## ordered InP$_{0.875}$As$_{0.125}$ (Fmm2), +2% biaxial strain parallel to (001), zero out-of-plane strain
GGA-PBEsol results
calculated direct band gap: 0.161 eV

## C2 Hf1 Si1 (P3m1)
HSEsol results
calculated direct band gap: 1.603 eV

## ordered Ge$_{0.25}$Si$_{0.75}$O$_2$ (C2), +4.5% biaxial strain parallel to (001), zero out-of-plane strain
PBE+D3(BJ) results
calculated direct band gap: 4.263 eV

## B4 Ga1 N5 (R3m)
HSEsol results
calculated direct band gap: 4.414 eV

## Sc3GaO6 (R3), -1.5% biaxial strain in the (11-20) plane
vdW-DF results
calculated direct band gap: 4.446 eV

## Cu1 In1 O2 (Pna2$_1$)
HSE results
calculated direct band gap: 1.608 eV

## MgSiF6 (P4/mmm)
HSE06@PBE results
calculated direct band gap: 4.528 eV

## ZnV2O6 (C2)
GGA-PBE results
calculated direct band gap: 2.548 eV
experimental value: ZnV2O6 (C2/m): smallest direct gap = 2.6 eV (powder, diffuse reflectance)